According to PET-OMAD-S (machine-learned potential), cubic rubidium cadmium chloride has a volume of 27.7 Å³ per atom. When RbCdCl3 (Pnma) is measured, the volume is 26.90 Å³/atom (diffraction). According to PBE+D4, hexagonal silver oxide (space group P-3m1) (+2% uniaxial strain along [11-20], other dimensions held) has a density of states at the Fermi level of 0.683 states/eV per atom, a mean Fermi velocity of 3.569 10⁵ m/s, an energy relative to the unstrained cell of 2.288 meV/atom and a uniaxial stress, positive in tension of 2.507 GPa. At the PBEsol level, CdInAlO4 (space group R3m) (-1.5% uniaxial strain along [0001]) shows a lowest optical phonon at the zone centre (negative if imaginary) of 68.47 cm⁻¹. At the PBE level, TaVSe5 (space group I4mm) (remark: doubtful) shows a largest spin moment on one atom of 0.455 μB. According to WC, rock-salt niobium nitride has a volume of 10.5 Å³ per atom. Experimentally, NbN (Fm-3m) has a volume of 10.50 Å³/atom (diffraction). At the PET-MAD-S 1.6 (machine-learned potential) level, CaZrAg2Pb2 (space group P-62m) (at 4 GPa) shows a volume of 22.5 Å³ per atom. According to PBEsol, Lu3InN4 (space group I4/mmm) has a formation energy of -1.38 eV per atom. At the MACE-MPA-0 (machine-learned potential) level, Ni3SO6 (space group R3) (remark: not the ground state) shows a bulk modulus of 225 GPa. At the SevenNet-0 (machine-learned potential) level, Mg6N2PSb (space group P4/mmm) (-2.4% uniaxial strain along [110]) shows an energy relative to the unstrained cell of 2.688 meV/atom and a uniaxial stress, positive in tension of -2.318 GPa. According to PBEsol, Ag2TaNbO6 (space group R3) (+3% biaxial strain in the (0001) plane) has a calculated band gap of 1.89 eV. At the PBE level, ZrWCB (space group R3m) (+2.25% shear strain between [0001] and [1-100]) shows a density of states within about 0.2 eV of the Fermi level of 0.403 states/eV per atom, a mean Fermi velocity of 4.476 10⁵ m/s, an energy relative to the unstrained cell of 3.903 meV/atom and a shear stress of 4.599 GPa. According to PET-OMat-S (machine-learned potential), InGaPSb (space group R3m) (on the lattice of InGaAsSb) (remark: without LO-TO splitting) has a highest zone-center phonon frequency of 293 cm⁻¹. According to rSCAN, Ga2Al2Sb3As (space group C2) (remark: doubtful: it includes the strain energy of another functional's geometry) has an energy relative to the Fmm2 order of -0.635 meV/atom. According to PW91, δ-hafnium nitride (remark: without LO-TO splitting) has a highest zone-center phonon frequency of 485 cm⁻¹. At the PET-MAD-S 1.6 (machine-learned potential) level, Cd3ZnS4 (space group P-43m) (at 3 GPa) shows a volume of 22.8 Å³ per atom. According to AM05+U, YCuOS (space group Pmm2) (at 20 GPa) has a volume of 14.3 Å³ per atom. According to r2SCAN, Y2Sc2AlInN6 (space group P2/m) (-4.5% biaxial strain in the (001) plane) (remark: doubtful) has a mean electron effective mass of 0.38 electron masses. At the PBE level, γ-iron (remark: not the ground state; doubtful) shows a density of 8.786 g/cm³. In the lab, Fe (Fm-3m) shows a density of 7.65 g/cm³ (γ, fcc, high-temperature phase). According to PET-OMAD-S (machine-learned potential), a sheet of PbSe (+4.8% biaxial strain in its plane) has a lowest optical phonon at the zone centre (negative if imaginary) of -50.98 cm⁻¹. According to PET-OMAD-S (machine-learned potential), La2Ag3Cu3Al4 (space group Amm2) (+1.6% uniaxial strain along [010]) has a volume of 18.2 Å³ per atom. At the PW91 level, indium monotelluride (space group R3m) shows a calculated band gap of 0.20 eV. Experiment gives InTe (I4/mcm) a band gap of 0.22 eV (polycrystal, optical absorption). At the r2SCAN level, BST50 (space group Fm-3m) (+1.5% biaxial strain in the (001) plane, other dimensions held) (remark: doubtful) shows a hole mass (harmonic mean over directions) of 1.203 m_e. According to PBEsol, indium arsenate (space group P3_121) has a mean electron effective mass of 0.37 electron masses. According to PBE, Hf2Ag (space group Cmmm) has a density of states within about 0.4 eV of the Fermi level of 1.209 states/eV per atom and an energy relative to the I4/mmm order of 233.5 meV/atom. At the PBE level, InGaAl5As7 (space group Cm) (+2% uniaxial strain along [010]) shows a mean electron effective mass of 0.07 electron masses. According to PBE+D3(BJ), hcp silver (space group P6_3/mmc) (+1.5% biaxial strain in the (0001) plane) has a volume of 17.3 Å³ per atom. When unstrained Ag (P63/mmc) is measured, the volume is 17.81 Å³/atom (diffraction). At the PET-OMAD-S (machine-learned potential) level, GeSi4C5 (space group R3m) shows a formation energy of 0.50 eV per atom. According to MACE-MPA-0+D3(BJ) (machine-learned potential), Sn3Ge3N8 (space group Imm2) has a shear modulus (Hill average) of 99.50 GPa, a Young's modulus (Hill average) of 256.4 GPa, a Poisson's ratio (Hill average) of 0.289, a Vickers hardness (empirical estimate) of 15.02 GPa, a longitudinal speed of sound in a polycrystal of 6.913 km/s and a transverse speed of sound in a polycrystal of 3.768 km/s. According to PBE+U, K4CoZn3F12 (space group Cmmm) has a formation energy of -2.79 eV per atom. According to PBE0@PBE, HfZrSiGeO8 (space group I-4) (+3.38% shear strain between [110] and [001]) has a calculated band gap of 6.85 eV. At the HSE06 level, a sheet of Sn2S3Se (+6% uniaxial strain along a shortest lattice vector) shows an ionization potential of 7.19 eV. At the rev-vdW-DF2 level, mercurous bromide (space group I4/mmm) (+1.6% uniaxial strain along [100]) shows a mean electron effective mass of 0.32 electron masses.